Computed values

* Bi2NiMnO6 (C2/c): r2SCAN+U V/N 11.7 A^3/atom
* Li₃OF (R3c): r2SCAN meta-GGA ΔEf -2.38 eV atom⁻¹
* AgReO₄ (I4₁/a): r2SCAN+rVV10 V/N 13.5 A^3/atom; vs observed: volume = 14.18 Å³/atom (297 K, diffraction)
* TiPdBe (Pnma): r2SCAN meta-GGA largest local moment 0.29 μ_B, saturation magnetization 0.13 T, unsigned degree of spin polarisation at EF 36 %, min(E_non-FM) − EFM 6 meV per magnetic atom